Simulation summary

Compound	Space group	Case	expt.	Method	Remark	Computed VBM–CBM gap [eV]
HfCuPb	No. 194	-	-	HSE	-	0.00
AuInSe2	No. 122	same cell size and shape as AgInSe2	-	GGA-PBEsol	-	0.00
Ga2SiSe	No. 43	-	-	HSE	-	1.79
MoO3	No. 173	-	MoO3 (Pnma): band gap 2.8 eV (powder, diffuse reflectance)	r²SCAN	-	2.59
Mn2Hf2CSi2	No. 139	spins antiparallel between neighbouring (001) planes	-	AM05	-	0.00
Li3BiO4	No. 217	same cell size and shape as Li3NbO4	-	r2SCAN+SOC	-	2.05
Fe4ZnGa3	No. 166	-1.6% uniaxial strain parallel to [1-100]	-	PBEsol+DMFT	-	0.00
ZnCdHg3S2Te3	No. 6	+0.5% (001) biaxial strain	-	HSE	-	0.00
In5Al3P4Sb4	No. 160	-	-	HSEsol	-	0.24
Zr3Ir2Si4	No. 12	-	-	r²SCAN	-	0.00
CoNi2In3	No. 164	-	-	HSEsol	-	0.00
InTaO4	No. 36	-	-	HSE	-	3.88
C12H16CdN2S8	No. 12	-	-	r2SCAN-L	-	1.43
MgScNO	No. 57	at 4.5 GPa	-	DD-r2SCANH	-	3.31
CuNbO3	C2/m	+1.5% uniaxial strain along [001]	unstrained CuNbO3 (monoclinic, C2/m): band gap 2.0 eV	GLLB-SC	-	3.04
CoOF	No. 92	-	-	GGA-PBEsol	not the ground state	0.00
BaSb4O6	No. 123	same cell size and shape as BaV4O6	-	r²SCAN	-	0.00
LiAgGa2Se4	No. 82	-	Li0.5Ag0.5GaSe2 (alloy, I-42d): band gap 2.2 eV	HISS	-	2.83
Fe8PtNi	No. 156	-	-	GGA-PBEsol	-	0.00
GeCO4	No. 82	-	-	CAM-B3LYP	-	10.13
Ca4Ir2RhPtN4	No. 69	-	-	TPSS	-	0.00
Sn4SeS5Te2	P1	on the lattice of Pt4SeS5Te2	-	HSE06+D3(BJ)	-	0.00
thortveitite-type In2Si2O7	-	+1.6% uniaxial strain parallel to [001]	-	DD-PBE0	-	5.94
Pt7Co	No. 225	-	-	r²SCAN	-	0.00